Computed values

[WC] nickel oxide (#131): volume = 10 Å³ per atom; vs measured: NiO (Fm-3m): volume = 9.08 Å³/atom (diffraction)
[PBEsol] AgRhCo (#25): density = 10.85 g/cm³, mean distance to the nearest neighbour = 2.573 Å, lattice constant a = 2.697 Å, lattice constant b = 3.553 Å, lattice constant c = 8.616 Å, mean distance from Ag to its 12 nearest neighbours = 2.800 Å
[PBEsol+DMFT] YPtNiIn (#186): calculated band gap = 0.0 eV
[SOGGA] Pb2CdSnSe2S2 (#6), 1 + 1 superlattice: formation energy = -0.5 eV per atom
[mTASK] K6OSe2 (#164): onset of strong absorption (10 per μm) = 6.726 eV, reflectance at 589 nm = 5.134 %, refractive index at 589 nm = 1.586, extinction coefficient at 589 nm = 0.000, refractive index at 193 nm = 1.987, extinction coefficient at 193 nm = 0.048
[rMS-RPBEl] LaScPd2Ga2 (#164) (remark: doubtful: it includes the strain energy of another functional's geometry): formation energy = -0.9 eV per atom
[PBEsol] IrIn2Sn2 (#125), 2 + 2 superlattice: density = 9.436 g/cm³, mean distance to the nearest neighbour = 2.725 Å, lattice constant a = 6.241 Å, lattice constant c = 11.91 Å, mean distance from Sn to its 9 nearest neighbours = 3.087 Å, mean distance from In to its 9 nearest neighbours = 3.110 Å
[AM05] Cu2As2SeS (#26), 1 + 1 superlattice (remark: doubtful: it includes the strain energy of another functional's geometry): formation energy = -0.1 eV per atom
[r2SCAN+SOC] CaLaTe2 (#123): density of states within about 0.4 eV of the Fermi level = 0.413 states/eV per atom
[PBEsol] RbZnP (P63/mmc): bulk modulus = 40 GPa
[TASK] zircon-type dysprosium arsenate: magnetic moment = 0.8 μB per atom
[revTPSS] LaYMgAl (P4mm) (remark: doubtful: it includes the strain energy of another functional's geometry): formation energy = -0.3 eV per atom
[LDA] VSe2H, atomically thin sheet, two layers, parallel, Se over Se: electron affinity = 4.6 eV
[optPBE-vdW] AuZn2 (Fm-3m): formation energy = -0.2 eV per atom
[WC] NbSiC2 (#26): calculated band gap = 0.0 eV
[HSE06] cubic potassium niobate: calculated band gap = 2.8 eV
[r2SCAN] Zr8Rh2CuAg (#47), 1 + 1 superlattice: formation energy = -0.4 eV per atom
[MS2] V4C2SnGe (#187), 1 + 1 superlattice: density of states within about 0.4 eV of the Fermi level = 0.680 states/eV per atom
[r2SCAN] Pd2AlCu (#51), 4 + 4 superlattice: density = 9.216 g/cm³, mean distance to the nearest neighbour = 2.565 Å, lattice constant a = 4.258 Å, lattice constant b = 3.024 Å, lattice constant c = 16.98 Å, mean distance from Cu to its 8 nearest neighbours = 2.607 Å
[WC] RhPt2AlGa (#65), 1 + 1 superlattice (remark: doubtful: the k-mesh, or the interpolation on it, may be too coarse): density of states within about 0.4 eV of the Fermi level = 0.292 states/eV per atom
[PBEsol] LaCuHgAu (#12), 2 + 2 superlattice: density of states within about 0.4 eV of the Fermi level = 0.561 states/eV per atom
[r2SCAN] TiMgGa (#194): density = 4.624 g/cm³, mean distance to the nearest neighbour = 2.702 Å, lattice constant a = 4.466 Å, lattice constant c = 5.899 Å, mean distance from Mg to its 3 nearest neighbours = 2.579 Å
[HSE06] Rh2PtTi2Al2 (#160), 1 + 1 superlattice: formation energy = -1.1 eV per atom
[PBEsol] BaCa2Mg (#99): density of states within about 0.4 eV of the Fermi level = 1.162 states/eV per atom, shear modulus (Hill average) = 8.55 GPa, Young's modulus (Hill average) = 21.96 GPa, elastic constant C11 = 24.58 GPa, elastic constant C12 = 12.45 GPa, elastic constant C13 = 15.58 GPa